According to MACE-MPA-0 (machine-learned potential), fcc Ru has a shear modulus (Hill average) of 214.8 GPa, a Young's modulus (Hill average) of 527.0 GPa, an elastic constant C11 of 524.3 GPa, an elastic constant C12 of 220.5 GPa, an elastic constant C44 of 270.9 GPa and a Poisson's ratio (Hill average) of 0.227. Experiment gives Ru (P63/mmc) a shear modulus of 172 GPa. Experiment gives Ru (hcp, P63/mmc) a Young's modulus of 414 GPa (293 K, static) and a Poisson's ratio of 0.25 (298 K, annealed).
According to PET-MAD-S 1.6 (machine-learned potential), Ge5HfN8 [Pm] has a formation energy of -0.39 eV per atom.
At the PBE level, Mo2Ti2ZrN5 [C2/m] (-3% biaxial strain parallel to (001)) shows a volume of 10.0 Å³ per atom.
At the PET-OMat-S (machine-learned potential) level, cubic FeBaO3 shows a shear modulus (Hill average) of 76.11 GPa, a Young's modulus (Hill average) of 188.1 GPa, an elastic constant C11 of 199.2 GPa, an elastic constant C12 of 78.11 GPa, an elastic constant C44 of 88.72 GPa and a Poisson's ratio (Hill average) of 0.235.
At the PBE level, ScInN2 [C2/m] (+1.6% biaxial strain in the (001) plane) shows a lattice constant a of 10.99 Å, a lattice constant b of 3.323 Å, a lattice constant c of 5.583 Å, a density of 6.211 g/cm³, a mean distance to the nearest neighbour of 2.280 Å and a shortest distance from Sc to its first shell of neighbours of 2.271 Å.
According to PBEsol, hexagonal ZnTe [P63mc] (under 4 GPa pressure) (remark: without LO-TO splitting) has a highest zone-center phonon frequency of 208 cm⁻¹. Measurements on ZnTe (zinc blende, F-43m) at ambient pressure find a highest zone-centre phonon of 177 cm⁻¹ (single crystal, 300 K, off-resonance Raman).
At the revPBE level, CoSi [Fm-3m] shows a volume of 13.0 Å³ per atom.
At the EAM (force field) level, W4Ta [C2/m] shows a bulk modulus of 284 GPa.
At the PBE+D3(BJ) level, SnSSe [Cm] (+0.8% biaxial strain in the (001) plane) shows a calculated band gap of 0.69 eV. As measured, SnSSe (alloy, P-3m1) has a band gap of 1.59 eV (nanostructure, diffuse reflectance).
According to PBE, Ni3Co2Si10 [I4/mmm] (-1.5% biaxial strain parallel to (001)) has a volume of 12.8 Å³ per atom.
According to rSCAN, AuAg3In3Ga [Amm2] (-1% biaxial strain in the (010) plane) has a density of states within about 0.2 eV of the Fermi level of 0.316 states/eV per atom.
According to PBE, rock-salt ZrC [Fm-3m] has a volume of 13.2 Å³ per atom. In experiments on it, the volume is 12.98 Å³/atom (298 K, diffraction).
At the PBE level, InBC [P63/mmc] shows a volume of 12.7 Å³ per atom.
At the HSE03 level, half-Heusler BiCoZr shows a calculated smallest direct gap of 2.200 eV.
At the LDA level, Cs2NaAlF6 [Fm-3m] (remark: doubtful) shows a hole mass (harmonic mean over directions) of 2.938 m_e.
According to EAM (force field), AlAg [C2/m] (-1% biaxial strain in the (100) plane) has a volume of 16.5 Å³ per atom. Experiment gives unstrained AlAg (R-3m) a volume of 17.18 Å³/atom (diffraction).
At the PBEsol level, ordered TlBr0.5Cl0.5 [P4/mmm] (remark: doubtful) shows a hole mass (harmonic mean over directions) of 0.318 m_e.
At the r2SCAN level, Ti2NiFeO6 [R3] shows a net magnetic moment of 0.00 μB per atom.
According to PBE+D3, AgO4I [I-42m] has a volume of 16.7 Å³ per atom. Measurements on AgO4I (I41/a) find a volume of 14.51 Å³/atom (diffraction).
According to GW (G₀W₀@PBE), ordered W0.5Mo0.5S2 [P-6m2] (+2% [11-20] uniaxial strain, lateral dimensions fixed) has a calculated band gap of 1.23 eV. When unstrained W0.5Mo0.5S2 (alloy, P63/mmc) is measured, the band gap is 1.4 eV (photoluminescence at ambient conditions).
According to MACE-MPA-0 (machine-learned potential), NaOH [P4/nmm] has a formation energy of -1.47 eV per atom. In experiments on NaOH (rhombic, Cmcm), the formation enthalpy is -425 kJ/mol, or -1.47 eV/atom (298 K).
According to PBEsol, Nb2AlLiO6 [Pmm2] (under 2 GPa pressure) has a density of states within about 0.2 eV of the Fermi level of 0.416 states/eV per atom.
At the WC level, TaSi2 [Cmcm] shows a density of states within about 0.2 eV of the Fermi level of 0.418 states/eV per atom.
At the PBE level, ordered Sc0.75Al0.25N [R-3m] (-1% uniaxial deformation along [11-20]) shows a calculated smallest direct gap of 1.427 eV.